Crystal; Space group; System; Method; Result; measured
La2TiVO6; P4/mmm; -; PBE; volume 12.2 Å³/atom; -
SiO2; P6222; -2% biaxial strain in the (0001) plane; PBE; "energy relative to the unstrained cell 5.338 meV/atom; mean in-plane stress, positive in tension -2.868 GPa"; -
γ-TiCu; P4/nmm; at 1.5 GPa; PBE; "lattice constant a 3.111 Å; lattice constant c 5.905 Å; density 6.475 g/cm³; mean distance to the nearest neighbour 2.596 Å; shortest distance from Ti to its first shell of neighbours 2.635 Å; longest distance from Ti to its first shell of neighbours 3.150 Å"; "TiCu (amorphous) at ambient pressure: density 6.25 g/cm³; TiCu (γ, B11, P4/nmm) at ambient pressure: a = 3.12, c = 5.9 Å"
cubic SrTiO3; Pm-3m; +2.4% uniaxial strain along [110], other dimensions held; LDA (VWN); computed smallest direct gap 2.014 eV; unstrained SrTiO3 (cubic perovskite, Pm-3m): smallest direct gap 3.77 eV (single crystal, 300 K, spectroscopic ellipsometry)
La5YO9; P3m1; +2.4% biaxial strain in the (0001) plane, other dimensions held; MACE-MPA-0+D3(BJ) (machine-learned potential); "energy relative to the unstrained cell 16.64 meV/atom; mean in-plane stress, positive in tension 6.719 GPa"; -
ZrTi3Si2Ge2; Pm; at 16 GPa; r2SCAN; density of states within about 0.2 eV of the Fermi level 0.328 states/eV per atom; -
Zr2RuNiSi2; R-3m; -; PET-OMat-S (machine-learned potential); formation energy -0.35 eV/atom; -
trigonal Cd2Au2O5; P-3m1, No. 164; -; PBE+D3(BJ); computed band gap 0.00 eV; -